Bi2Te7Cl8 (P-1): calculated and measured properties

Volume
- lab: 30.56 Å³/atom (diffraction)
- calculated, r²SCAN+rVV10: 30.5 Å³/atom